[WC] wurtzite indium monoarsenide(10-10) surface [P63mc, hexagonal], d_slab = 3.7 Å: ionization energy = 5.06 eV; vs experiment: InAs (F-43m): ionisation energy = 5.3 eV (photoemission threshold)
[HSE06] VSnS3Se [P21/m], sheet, 1 layer: net magnetic moment = 0.17 μB/atom
[HSE06@PBE] rhombohedral BiSb (bismuth antimonide) [R3m, rhombohedral] (remark: doubtful: the k-points may have missed a band edge, or a crossing of bands): calculated widest gap near the Fermi level = 0.245 eV, calculated gap between filled and empty levels = 0.245 eV
[rVV10] hexagonal NbVMo2S8 [P-6m2, hexagonal]: lattice constant a = 3.256 Å, lattice constant c = 24.52 Å
[PBE] Sn7Ge [P-43m], Ga substituting for Ge, 1 in 4: lattice constant a = 6.544 Å, mean distance from the doped site to its 4 nearest neighbours = 2.713 Å, change in volume per atom = -0.170 %
[PBE+D3(BJ)] monoclinic Al6PAs5 [Pm, monoclinic], Zn substitutional on Al (Zn_{Al}) (site 5 of 6), 1 out of 12: calculated widest gap near the Fermi level = 1.268 eV, calculated gap between filled and empty levels = 0.000 eV
[PBE] monoclinic Y2ScInN4(010) surface [Cm, monoclinic], d_slab = 6.8 Å: mean distance to the nearest neighbour = 2.152 Å, distance between the film's outermost nuclei = 5.280 Å, shortest distance between two atoms = 2.058 Å
[PBEsol] orthorhombic tridymite (silicon(IV) oxide) [C2221, orthorhombic]: volume = 15.4 Å³/atom; vs experiment: volume = 15.08 Å³/atom (diffraction)
[r2SCAN] orthorhombic MnSeO4 (manganese(II) selenate) [Cmcm, orthorhombic]: formation energy = -1.22 eV/atom
[PBE] rhombohedral Mg4ZnO5 [R-3m, rhombohedral], N substitutional on O (N_{O}) (site 3 of 3), 1 out of 20: net spin moment of the cell = 1 μB, largest spin moment on one atom = 0.445 μB
[WC] rock-salt titanium(III) nitride(110) surface [Fm-3m, cubic], d_slab = 5.9 Å: work function = 3.05 eV; vs experiment: TiN (Fm-3m): work function = 4.5 eV
[r2SCAN] L10 NiFe(110) surface [P4/mmm, tetragonal], d_slab = 7.0 Å (remark: doubtful: it includes the strain energy of another functional's geometry): surface energy = 2.60 J/m2
[PBE] AgPd3 [Pm-3m]: density of states within about 0.4 eV of the Fermi level = 0.931 states/eV per atom
[CHGNet 0.3.0 (machine-learned potential)] Al3As2Sb [P3m1], (11-20) surface, 8.3 Å film: surface energy = 0.36 J/m2
[LDA] rock-salt zirconium(III) nitride(110) surface, d_slab = 6.4 Å: work function = 3.35 eV; vs experiment: ZrN (Fm-3m): work function = 3.9 eV
[r²SCAN+rVV10] monoclinic Al2Cu(001) surface [P2/m, monoclinic], d_slab = 19.6 Å: work function = 4.37 eV